Within DFT-r2SCAN, substitutional Ga on the Sn site (Ga_{Sn}) in a sheet of ZrSnS4 (on 1 of 6 sublattice sites) is found to have a length of lattice vector a of 3.629 Å, a b lattice parameter of 6.454 Å, a thickness between the outermost atoms of 3.265 Å, an average nearest-neighbor distance at the 6-coordinate dopant site of 2.585 Å and a relative change in area per atom of -1.000 %.

ordered Hf0.2Ti0.8C in I4/m, No. 87 was studied in DFT-r2SCAN, where its length of lattice vector a equals 6.951 Å and its lattice parameter c equals 4.406 Å.

Within DFT-PBEsol, Cu2ZnSiSe2Te2 in Fmm2, No. 42 is found to have a length of lattice vector a of 8.049 Å, a b lattice parameter of 8.161 Å and a lattice parameter c of 11.35 Å.

Within DFT-r2SCAN, substitutional Sc on the Ti site (Sc_{Ti}) in alpha-TiCr2 (on 1 of 8 sublattice sites) is found to have a length of lattice vector a of 6.852 Å, an average nearest-neighbor distance at the 16-coordinate dopant site of 2.893 Å and a ΔV_atom/V_atom of 1.277 %.

MgFe2 in Fd-3m, No. 227 was studied in DFT-r2SCAN, where its length of lattice vector a equals 7.039 Å.

Fe substituting for Zn (next to 4 Se) in Zn3SSe2 in P31m (1 in 18) was studied in DFT-r2SCAN, where its length of lattice vector a equals 6.817 Å, its lattice parameter c equals 6.466 Å, its average nearest-neighbor distance at the 4-coordinate dopant site equals 2.435 Å and its ΔV_atom/V_atom equals 0.062 %.

Sc6Ir5Pt in Cmmm, No. 65 was studied in DFT-r2SCAN, where its length of lattice vector a equals 4.449 Å, its b lattice parameter equals 13.35 Å and its lattice parameter c equals 6.762 Å.

Within DFT-r2SCAN, HfZr3V2N6 in P-1, No. 2 is found to have a length of lattice vector a of 3.156 Å, a b lattice parameter of 5.427 Å and a lattice parameter c of 8.251 Å.

Within DFT-r2SCAN, substitutional Ni on the Co site (Ni_{Co}) in MgZrIrCo in F-43m, No. 216 (on 1 of 8 sublattice sites) is found to have a length of lattice vector a of 6.320 Å, an average nearest-neighbor distance at the 8-coordinate dopant site of 2.745 Å and a ΔV_atom/V_atom of 1.983 %.

Within DFT-r2SCAN, substitutional Sn on the Si site (Sn_{Si}) in magnesium orthosilicate (Mg2SiO4) in P-3m1, No. 164 (on 1 of 6 sublattice sites) is found to have a length of lattice vector a of 5.958 Å, a lattice parameter c of 4.861 Å, an average nearest-neighbor distance at the 4-coordinate dopant site of 1.955 Å and a ΔV_atom/V_atom of 2.396 %.

Within DFT-PBEsol, P substituting for C in TaC in I4/mmm (under -1.6% of biaxial strain in the (001) plane, 1 in 16) is found to have a length of lattice vector a of 3.092 Å, a lattice parameter c of 4.520 Å, an average nearest-neighbor distance at the 6-coordinate dopant site of 2.369 Å and a ΔV_atom/V_atom of 1.283 %.

In the lab, KCuCl3 (P21/c) shows a = 4.028, b = 13.791, c = 8.733 Å (single crystal, 293 K, single-crystal X-ray diffraction, on the paper's own axes) and a density of 2.86 g/cm³ (monoclinic). sanguite (KCuCl3) in P21/c was studied in DFT-PBEsol (remark: not the ground state), where its length of lattice vector a equals 4.029 Å, its b lattice parameter equals 13.68 Å, its lattice parameter c equals 8.654 Å, its crystallographic density D_x equals 2.935 g/cm^3, its nearest-neighbor distance averaged over all atoms equals 2.419 Å and its lattice parameter β (conventional cell) equals 97.34 deg.